First-principles data

crystal  symmetry  system  theory  remark  result  observed
monoclinic Cu2SiS3  Cc, monoclinic  ε = +3.6% along [001], all other strain components zero  PBE0  -  computed minimum direct band gap 2.888 eV; total energy per atom referenced to zero strain 9.596 meV per atom; uniaxial stress σ (positive in tension) 4.668 GPa  unstrained Cu2SiS3 (Cc): band gap = 2.56 eV (powder)
CaMg5P4  P-3m1  -  r2SCAN+D3(BJ)-ATM  doubtful: it includes the strain energy of another functional's geometry  heat of formation -0.97 eV per atom  -
SnCdBeSiP4  I-4, tetragonal  -  GGA-PBEsol  -  εs 13.5  -
PbHgS2  P-4m2, tetragonal  under 2 GPa  HSE  -  lattice parameter a 4.332 Å; lattice parameter c 6.277 Å; calculated density 6.653 g/cm³; ⟨dNN⟩ 2.617 Å; minimum first-shell distance around S 2.555 Å; longest S bond length in the first coordination shell 2.806 Å  -
HfTi5N6  P4/mmm  -  GGA-PBEsol  -  electrical resistivity at 300 K 20.8 μΩ-cm  -
stannite SnHgCu2Se4  I-42m, tetragonal  uniaxial strain ε = +1% along [110]  GGA-PBEsol  -  total energy per atom referenced to zero strain 0.459 meV per atom; uniaxial stress σ (positive in tension) 0.604 GPa  -
CsAgBr2  P4/mmm  -  WC  -  computed energy gap 1.15 eV  -
BeLiAs  P4/nmm, tetragonal  biaxial ε∥ = +3%, (100) plane  LDA  -  total energy per atom referenced to zero strain 11.05 meV per atom; average in-plane normal stress (+ tensile, − compressive) 4.117 GPa  -
MnSi2  P6422, hexagonal  -  SevenNet-0 (machine-learned potential)  without LO-TO splitting  highest phonon wavenumber at q = 0 (without LO–TO splitting) 364 cm⁻¹  -
W6MoTa  Cmmm, orthorhombic  -  r²SCAN  -  electron-phonon mass enhancement parameter λ 0.214; mean free path le of conduction electrons at room temperature 22.09 nm  -
La3ScS6  P3m1  -  r²SCAN  -  computed energy gap 2.10 eV  -
Cu4Ti  I4/m, tetragonal  -  LDA  doubtful: it includes the strain energy of another functional's geometry  heat of formation -0.08 eV per atom  Cu4Ti (Pnma): formation enthalpy = -27.65 kJ/mol (calorimetry)
Ga3Sc  Fm-3m, cubic  -  HISS  -  density of states N(E) averaged over approximately EF ± 0.2 eV 0.504 states/eV per atom; average Fermi velocity 9.244 10⁵ m/s  -
GaCu2BS4  I-4, tetragonal  uniaxial strain ε = +1.5% along [100]  HSE  -  computed minimum direct band gap 3.053 eV; total energy per atom referenced to zero strain 1.001 meV per atom; uniaxial stress σ (positive in tension) 1.304 GPa  -
In2CaO4  Fd-3m, cubic  -  r2SCAN+rVV10  -  volume 14.2 Å3/atom  -
SnZnCu2Se4  I-42m, tetragonal  biaxial ε∥ = +2%, (110) plane  PET-OMAD-S (machine-learned potential)  -  volume 23.2 Å3/atom  unstrained SnZnCu2Se4 (I-42m): volume = 22.93 Å³/atom (diffraction)